First-principles data

Mo₅Ta₂ [R-3m] by r2SCAN meta-GGA -> volume 16.3 Å³/atom
GaInSTe [Ima2], P = 4.5 GPa by TASK -> hole mass (harmonic mean over directions) 0.204 m_e
AsSe₂ [C2/m], P = 8 GPa by DFT (PBEsol) -> computed band gap 0.00 eV
Ga₂BPAs₂ [Imm2], ε_biax = +3% in the (001) plane by HSE06 hybrid DFT -> mean electron effective mass 0.30 m_e
BaSiP₂O₈ [C2/m], ε_biax = -2.4% in the (001) plane by DD-RSH-CAM -> computed band gap 9.83 eV
In₂CS [I-42d], +3% [110] uniaxial strain by r2SCAN meta-GGA -> volume 21.0 Å³/atom
SnMg₂SiN₄ [I-42m], [001] axis strained by +1%, remaining dimensions unchanged by DSH -> computed band gap 3.18 eV
C16H20S2 [P-1] by r2SCAN+D3(BJ) -> volume 9.1 Å³/atom
TlGeS3 [P-31m] by r2SCAN+rVV10 -> formation energy -0.32 eV/atom
NbWCN [Pm], -1.5% biaxial strain in the (001) plane, other dimensions held by r2SCAN meta-GGA -> mean distance to the nearest neighbour 1.969 Å, shortest distance from W to its first shell of neighbours 1.932 Å, longest distance from W to its first shell of neighbours 2.092 Å
C2As2F12N2Te4 [P21/c], at 0.5 GPa by rVV10 (remark: doubtful) -> hole mass (harmonic mean over directions) 2.893 m_e
YLuSi2 [Amm2] by DFT (PBEsol) -> lowest optical phonon at the zone centre (negative if imaginary) 130.7 cm⁻¹
wurtzite aluminum arsenide, +1% [0001] uniaxial strain by rVV10 -> computed band gap 1.42 eV; vs measured: unstrained AlAs (F-43m): band gap 2.16 eV
In₂Cu₅ [Cccm] by r2SCAN+rVV10 -> computed band gap 0.00 eV
8H-silicon carbide [P6₃mc], ε_biax = -0.8% in the (11-20) plane by HSE06 hybrid DFT -> computed smallest direct gap 3.866 eV, hole mass (harmonic mean over directions) 0.568 m_e, energy relative to the unstrained cell 2.448 meV/atom, mean in-plane stress, positive in tension -4.752 GPa; vs measured: unstrained SiC (alpha, wurtzite, P63mc): hole mass 1 m_e (300 K); unstrained SiC (cubic, F-43m): smallest direct gap 6.0 eV (300 K)
HfScMg [I4mm] by MS2 -> volume 22.6 Å³/atom